Simulation summary

Formula	Space group	Case	Theory	Result	lab value
B2 CoAl	Pm-3m	+3% uniaxial strain along [111]	r2SCAN meta-GGA	mean density of states in a window of roughly ±0.2 eV centred on E_F 0.386 states/eV per atom; average Fermi velocity 3.265 10⁵ m/s	-
PbZnTiS4	#160	-	PBE+D3(BJ)	mean density of states in a window of roughly ±0.2 eV centred on E_F 0.475 states/eV per atom; near-E_F spin polarization 15.72 %; maximum site-projected spin moment 0.108 μB	-
LiRuGa2	#225	-	PBE+SOC	mean density of states in a window of roughly ±0.2 eV centred on E_F 0.411 states/eV per atom; average Fermi velocity 7.060 10⁵ m/s	-
Mo3Co3SnGeSi2	Pm	-	DFT (PBEsol)	mean density of states in a window of roughly ±0.2 eV centred on E_F 0.865 states/eV per atom	-
CoCu	P-6m2	+0.8% biaxial strain in the (10-10) plane	DFT (PBE)	mean density of states in a window of roughly ±0.2 eV centred on E_F 0.973 states/eV per atom; average Fermi velocity 3.304 10⁵ m/s; near-E_F spin polarization -65.53 %; maximum site-projected spin moment 1.621 μB; strain-induced change in total energy 1.146 meV atom⁻¹; mean in-plane stress σ_∥ (positive = tensile) 2.196 GPa	-
RhCo3	#65	(010) biaxial strain, ε = -0.8%	DFT (PBE)	mean density of states in a window of roughly ±0.2 eV centred on E_F 1.327 states/eV per atom; near-E_F spin polarization -58.14 %; maximum site-projected spin moment 1.847 μB; strain-induced change in total energy 1.461 meV atom⁻¹; mean in-plane stress σ_∥ (positive = tensile) -2.203 GPa	-
B2 RhAl	-	at a pressure of 6 GPa	WC	mean density of states in a window of roughly ±0.2 eV centred on E_F 0.254 states/eV per atom; average Fermi velocity 5.908 10⁵ m/s	-
TmLa	P-6m2	-	DFT (PBE)	mean density of states in a window of roughly ±0.2 eV centred on E_F 4.576 states/eV per atom; average Fermi velocity 0.885 10⁵ m/s; near-E_F spin polarization -70.04 %; maximum site-projected spin moment 1.255 μB	-
InVP2Br2	#187	-	vdW-DF2	mean density of states in a window of roughly ±0.2 eV centred on E_F 0.552 states/eV per atom	-
Ca2Ru2N3F3	Fmm2	on the lattice of Sr2Ru2N3F3	SCAN	mean density of states in a window of roughly ±0.2 eV centred on E_F 0.169 states/eV per atom	-
Mn6AuAlC2	#123	-	DFT (PBEsol)	mean density of states in a window of roughly ±0.2 eV centred on E_F 0.666 states/eV per atom; near-E_F spin polarization -8.65 %; Voigt–Reuss–Hill shear modulus 114.9 GPa; VRH Young's modulus 290.9 GPa; single-crystal elastic constant C11 434.5 GPa; single-crystal elastic constant C12 106.8 GPa	-
Ni6In2BiSb	Pmm2	-0.5% biaxial strain in the (100) plane	DFT (PBEsol)	mean density of states in a window of roughly ±0.2 eV centred on E_F 0.574 states/eV per atom; strain-induced change in total energy 0.461 meV atom⁻¹; mean in-plane stress σ_∥ (positive = tensile) -1.013 GPa	-
Mn2BiP2	P63/mmc	-	DFT-LDA	mean density of states in a window of roughly ±0.2 eV centred on E_F 0.794 states/eV per atom; near-E_F spin polarization -46.55 %; maximum site-projected spin moment 2.178 μB	-
GeSn4C5	R3m	-	DFT-LDA	mean density of states in a window of roughly ±0.2 eV centred on E_F 0.341 states/eV per atom	-
NbW2Al6	#21	-	r2SCAN meta-GGA	mean density of states in a window of roughly ±0.2 eV centred on E_F 0.715 states/eV per atom	-
Ni	Fm-3m	-	r2SCAN meta-GGA	mean density of states in a window of roughly ±0.2 eV centred on E_F 1.228 states/eV per atom; average Fermi velocity 3.569 10⁵ m/s; near-E_F spin polarization -76.89 %; maximum site-projected spin moment 0.814 μB	ordered moment 0.62 μB (for Ni, neutron scattering)
L12 AuPd3	#221	-	DFT (PBEsol)	mean density of states in a window of roughly ±0.2 eV centred on E_F 1.255 states/eV per atom; average Fermi velocity 2.962 10⁵ m/s	-
ScV3As5	#189	at a pressure of 4 GPa	DFT (PBEsol)	mean density of states in a window of roughly ±0.2 eV centred on E_F 0.739 states/eV per atom; near-E_F spin polarization 27.31 %; maximum site-projected spin moment 0.727 μB	-
BaPd2SbBi	#25	(001) biaxial strain, ε = +2.4%	r2SCAN meta-GGA	mean density of states in a window of roughly ±0.2 eV centred on E_F 0.531 states/eV per atom	-
C16 Zr2Ni	I4/mcm	+3% biaxial strain in the (001) plane	DFT (PBE)	mean density of states in a window of roughly ±0.2 eV centred on E_F 1.211 states/eV per atom; strain-induced change in total energy 18.31 meV atom⁻¹; mean in-plane stress σ_∥ (positive = tensile) 5.063 GPa	-
Na2Ga	#140	-	DFT-LDA	mean density of states in a window of roughly ±0.2 eV centred on E_F 0.380 states/eV per atom	-
VMoP2	P-6m2	-	DFT-LDA	mean density of states in a window of roughly ±0.2 eV centred on E_F 0.791 states/eV per atom	-
TaNbO4	#65	-	r²SCAN+rVV10	mean density of states in a window of roughly ±0.2 eV centred on E_F 0.464 states/eV per atom	-
PdPtSi2	#26	in the unit cell of PdNiSi2	PW91	mean density of states in a window of roughly ±0.2 eV centred on E_F 0.230 states/eV per atom	-